First-principles data

RuAgP (F-43m) | r²SCAN | volume 15 Å³ per atom
Ba4Zn6TlGaSn8 (I-42m) | r2SCAN+SOC (remark: doubtful: it includes the strain energy of another functional's geometry) | energy of formation -0.4 eV per atom
ScPt2Sn (Cmcm) | r²SCAN | volume 19 Å³ per atom [observed: ScPt2Sn (Fm-3m): volume 17.28 Å³/atom (diffraction)]
Co2Pt3Ni3 (Cm) | PBEsol | volume 12 Å³ per atom
BaCeGe2 (Cmcm) | PET-OMat-S (machine-learned potential) | volume 30 Å³ per atom
CsMg2Cu2As3 (Pmmm) | PBEsol | density of states within about 0.2 eV of the Fermi level 0.452 states/eV per atom
TlAlPo2 (I4/mcm) | rSCAN | hole mass (harmonic mean over directions) 0.492 m_e
beta-berlinite (aluminum orthophosphate) | r²SCAN | volume 14 Å³ per atom [observed: AlPO4 (P3121): volume 12.86 Å³/atom (diffraction)]
Mg2SnS4 (I-42m) | SG4 | energy of formation -0.9 eV per atom
NbW2Se2Te4 (P3m1) | r2SCAN+rVV10 | density of states within about 0.2 eV of the Fermi level 0.448 states/eV per atom
Li5Ge (R32) | r²SCAN (remark: doubtful: the cell is unstable against strain in DFT) | elastic constant C11 28.46 GPa | elastic constant C12 41.39 GPa | elastic constant C13 5.56 GPa | elastic constant C33 72.61 GPa | elastic constant C44 9.38 GPa
Pd6CuAu (P2/m), on the lattice of Ni6CuAu | r²SCAN | density of states within about 0.2 eV of the Fermi level 1.055 states/eV per atom
Ca4NiAu3 (Pmm2), on the lattice of Ca4NiCu3 | r²SCAN | density of states within about 0.2 eV of the Fermi level 0.428 states/eV per atom
Nb8Ti (I4/mmm), -3.6% biaxial strain in the (100) plane | HSE06 | calculated band gap 0.0 eV
In2Al2P3Sb (R3m), -3% biaxial strain in the (11-20) plane | PBEsol | calculated band gap 0.0 eV
chalcopyrite magnesium silicon diphosphide, +1% uniaxial strain along [100] | PET-OMAD-S (machine-learned potential) | energy relative to the unstrained cell 0.473 meV/atom | uniaxial stress, positive in tension 0.701 GPa